PET-OMat-S+D3(BJ) (machine-learned potential) gives AsClSe (space group #156) a lowest optical phonon at the zone centre (negative if imaginary) of 108.5 cm⁻¹.
B3LYP predicts that ilmenite NiTiO3 (space group R-3) (-1.5% uniaxial strain along [0001]) (remark: not the ground state; without LO-TO splitting) has a highest zone-center phonon of 710 cm-1. Measurements on unstrained NiTiO3 (R-3) find a highest zone-centre phonon of 705 cm⁻¹ (powder, Raman spectroscopy).
SevenNet-l3i5 (machine-learned potential) predicts that O3PdSr (space group #182) has a formation energy of -1.39 eV/atom.
r2SCAN meta-GGA gives AgBr3INa3 (space group #8) a formation energy of -1.41 eV/atom.